Simulation summary

1. hexagonal PtLaTe (P-6m2, no. 187): PET-OMat-S (machine-learned potential) lowest optical phonon at the zone centre (negative if imaginary) -41.03 cm⁻¹
2. Cu2Sb-type AlMnGe (P4/nmm, no. 129), -2% biaxial strain in the (110) plane: PBEsol+DMFT computed band gap 0.0 eV [lab value: unstrained AlMnGe (P4/nmm): band gap 0 eV (metallic, no gap)]
3. rhombohedral LiClF<sub>2</sub> (R-3m, no. 166): DD-RSH-CAM computed smallest direct gap 6.352 eV
4. monoclinic In<sub>5</sub>Sb<sub>3</sub>As<sub>2</sub> (C2, no. 5): DFT-r2SCAN density 5.583 g/cm³, mean distance to the nearest neighbour 2.709 Å, lattice constant a 14.23 Å, lattice constant b 6.382 Å, lattice constant c 10.07 Å, β of the conventional cell 134.9 °
5. trigonal MoWSe<sub>3</sub>Te (P3m1, no. 156): optB88-vdW computed band gap 0.8 eV
6. triclinic Zn<sub>4</sub>SeS<sub>3</sub>F<sub>4</sub> (P1, no. 1): HSEsol computed smallest direct gap 3.180 eV
7. cubic InAg<sub>2</sub>Lu (Fm-3m, no. 225): LDA+SOC density of states within about 0.2 eV of the Fermi level 0.358 states/eV per atom, mean Fermi velocity 7.605 10⁵ m/s
8. Cd4ZnSTe4 (R3m): PET-OMAD-S (machine-learned potential) (remark: without LO-TO splitting) highest zone-center phonon frequency 267 cm⁻¹